Simulation summary

According to PBEsol, Ag1 Au1 S2 (C2/m) (remark: doubtful: it relaxed to a cell whose proportions differ from the given one's by over 8%) has a D(E) averaged from about 0.4 eV below to about 0.4 eV above EF of 0.168 states/eV per atom. Experimentally, In0.2Al0.8N (alloy, P63mc) has a band gap of 4.44 eV (film, in the basal plane, 300 K, spectroscopic ellipsometry). According to r²SCAN, ordered In₀.₂Al₀.₈N (Imm2) has a calculated widest band gap in the vicinity of the Fermi level of 2.662 eV and a calculated HOMO-LUMO energy gap ΔEHL of 2.662 eV. According to HSE06@PBE, a (010)-oriented surface of Bi1 Na3 O4 (P2/c) (13.4 Å thick) has an electron affinity of 3.55 eV. According to LDA, the (001) surface of YCo4Sn6 (I-42m) (4.6 Å film) (remark: doubtful: it includes the strain energy of another functional's geometry) has a surface energy per unit area of 1.39 J/m². At the r²SCAN level, a (100)-oriented surface of Al1 Ni4 Zn1 (C2/m) (3.8 Å thick) shows an average distance from each atom to its closest neighbor of 2.383 Å, a film thickness t from the outermost nuclear positions of 2.357 Å and a shortest nearest-neighbor distance of 2.357 Å. At the r²SCAN level, Bi replacing Sc (site 2 of 2) in S4 Sc3 (Cmmm) (1/12 substitution) shows a ΔE_sub of 5.62 eV. At the rev-vdW-DF2 level, As1 Bi1 Se2 Te1 (C2/m) shows a cell volume per atom of 27.5 Å^3/atom. At the DD-PBE0 level, Bi1 F6 In1 (R3̄) shows a calculated widest band gap in the vicinity of the Fermi level of 7.872 eV and a calculated HOMO-LUMO energy gap ΔEHL of 7.872 eV. At the HSE06 level, the (001) surface of Na3NbSe4 (I-43m) (7.4 Å film) shows a calculated minimum direct energy gap of 2.602 eV. According to PBEsol, a (101̄0)-oriented surface of Ga1 O3 V1 (P6₃/mmc) (5.5 Å thick) has a vacuum work function of 4.42 eV. According to HISS, a (101̄1)-oriented surface of As2 S6 Sn3 (P3̄) (8.8 Å thick) has a valence band maximum below the vacuum level of 5.30 eV. At the r2SCAN+rVV10 level, wolframite-type gallium tantalate shows an enthalpy of formation of -2.75 eV atom⁻¹.